Calculated properties

Crystal & Space group & System & Method & Remark & Result & expt. \\
\hline
BiRhSe & P213 & - & r2SCAN+rVV10 & - & K$_0$ 117 GPa & - \\
orthorhombic SrNbO$_3$ & - & (001) facet & r²SCAN & - & work function φ 2.74 eV & - \\
Ba3 O5 Si1 & I4/mcm, no. 140 & - & r2SCAN+rVV10 & - & calculated energy band gap 3.92 eV & - \\
Tb$_2$Ir$_2$Cu intermetallic & Immm, no. 71 & (101) facet & r²SCAN & - & surface formation energy 1.52 J/m² & - \\
V$_4$Al$_5$ intermetallic & C2/m, no. 12 & - & r²SCAN & - & atomic volume 14.8 Å^3/atom & - \\
As32 Be16 Cr1 Ge8 Sn7 & P$\bar{4}$, no. 81 & - & r²SCAN & - & magnetic moment per atom 0.00 μ_B/atom & - \\
VS2I2 & P-1 & - & r²SCAN & - & magnetic moment per atom 0.00 μ_B/atom & - \\
AgNbO3 & Cmcm & - & r2SCAN+rVV10 & - & mass per unit volume 6.89 g/cm^3; energy above the lowest-energy combination of other phases 8 meV/atom; cohesive energy E$_c$ 5.81 eV atom⁻¹ & AgNbO3 (perovskite type): density = 6.782 g/cm³ (X-ray cell volume) \\
barium indium oxide (Ba$_8$In$_8$O$_{19}$) & Cm, no. 8 & - & HSE & - & calculated energy band gap 2.54 eV & - \\
YPd$_3$Ga$_2$ intermetallic & P6/mmm, no. 191 & (20$\bar{2}$1) facet & r²SCAN & - & surface formation energy 1.26 J/m² & - \\
CuZn3InS5 & C2221 & - & r²SCAN & - & formation energy per atom -0.84 eV atom⁻¹ & - \\
B3 O9 Rb1 Zn4 & P2/c, no. 13 & (10$\bar{2}$) facet & r²SCAN & - & ionization potential 5.30 eV & - \\
C15 O48 Pb1 Ti8 & P1, no. 1 & - & r2SCANh & - & magnetic moment per atom 0.00 μ_B/atom & - \\
strontium hafnium vanadium nitride (Sr$_8$Hf$_7$VN$_{16}$) & C2/m, no. 12 & - & r2SCANh & - & formation energy per atom -1.50 eV atom⁻¹ & - \\
Al2CePd5 & I4/mmm, no. 139 & - & r²SCAN & the magnetic order is undecided & magnetic moment per atom 0.00 μ_B/atom & saturation moment per atom = 0.25 μB (tetragonal ZrNi2Al5-type, single crystal, in a saturating field, 0.3 K, capacitive Faraday magnetometry) \\
scandium aluminum tantalum oxide (ScAl$_7$Ta$_{16}$O$_{48}$) & Fmmm, no. 69 & - & r²SCAN & - & shear modulus G 124 GPa; modulus of elasticity 321 GPa & - \\
ordered Mg$_{0.2}$Cd$_{0.8}$O & P3m1, no. 156 & - & r²SCAN & - & shear modulus G 19 GPa; modulus of elasticity 55 GPa & - \\
Bi1 Nb1 O22 Sr4 V6 & P1, no. 1 & - & r²SCAN & - & shear modulus G 35 GPa; modulus of elasticity 91 GPa & - \\
Ca3 Cd1 Cu12 O48 Sn16 & Fm$\bar{3}$, no. 202 & - & HSE & the magnetic order is undecided & magnetic moment per atom 0.15 μ_B/atom & - \\
nickel boride (Ni$_3$B) & Pnma, no. 62 & - & DFT-LDA & - & formation energy per atom -0.32 eV atom⁻¹ & formation enthalpy = -88.9 kJ/mol, or -0.23 eV/atom (orthorhombic, 298 K) \\
Pd$_3$Ga$_7$ intermetallic & Im$\bar{3}$m, no. 229 & - & r²SCAN & - & K$_0$ 108 GPa & - \\
ScRh$_2$Sn$_2$ intermetallic & Pmmn, no. 59 & - & r²SCAN & - & atomic volume 19.2 Å^3/atom & - \\
orthorhombic MnCoSi & Pnma, no. 62 & - & r²SCAN & - & elongation of the equilibrium morphology 1.109; flatness of the Wulff polyhedron 1.06; area fraction of the dominant facet family in the Wulff shape 28 %; area-weighted mean surface energy from the Wulff construction 2.05 J/m²; energy of formation for a particle 5 nanometres in size -0.268 eV atom⁻¹; equilibrium morphology sphericity 0.95 & - \\
Ir4Si5 & P-4c2 & (112) surface & band alignment in G0W0 (on r2SCAN's bands) & the crystal distorts in a learned potential & quasiparticle ionisation energy (IE) from G_0W_0 4.99 eV; electron affinity from one-shot GW 4.38 eV & - \\